BaZnO2 [Cmcm], at 10 GPa / PET-OMat-S (machine-learned potential) / volume 14.8 Å3/atom; vs measured: BaZnO2 (P3121) at ambient pressure: volume = 16.84 Å³/atom (diffraction)
CoPS [P213] / PET-OMat-S+D3(BJ) (machine-learned potential) / volume 12.7 Å3/atom
S [P3₂21] / rVV10 (remark: doubtful: it relaxed to a cell whose proportions differ from the given one's by over 8%) / volume 24.1 Å3/atom; vs measured: S (Fddd): volume = 25.32 Å³/atom (diffraction)
Sc₃MoRu₂ [P4/mmm] / DFT-PBEsol / volume 16.5 Å3/atom
Ba2LaZrO6 [C2/m], -0.8% uniaxial strain along [010] / DFT-PBEsol / volume 16.3 Å3/atom
ordered BaMgTe₀.₅Se₁.₅ [Pm] / DFT-PBEsol / volume 28.2 Å3/atom
CSe [Pnma] / HSE06+D3 / volume 33.1 Å3/atom
RuPt₃ [Pmmm] / BEEF-vdW / volume 15.4 Å3/atom
Al₃PSb₂ [Imm2], under biaxial strain of +3% in the (001) plane / DFT-r2SCAN / volume 26.9 Å3/atom
In₂Ga₂N₃As [Pmm2], under biaxial strain of +2.4% in the (010) plane / DFT (LDA) / volume 16.0 Å3/atom
Ag₂CuAl₃ [Pm] / PET-OMat-S (machine-learned potential) / volume 15.8 Å3/atom
ordered Cd₀.₆Hg₀.₄S₀.₈Se₀.₂ [R3m] / DFT-r2SCAN / volume 26.3 Å3/atom
GaVO4 [Cmcm] / MS-B86bl / volume 11.9 Å3/atom
CuGeAsTe [R3m] / vdW-DF3-opt2 / volume 25.0 Å3/atom
MoZn2Al [P4/mmm] / r2SCAN+SOC / volume 14.2 Å3/atom
TiPd2Sn [I4/mmm] / DFT-PBEsol / volume 16.2 Å3/atom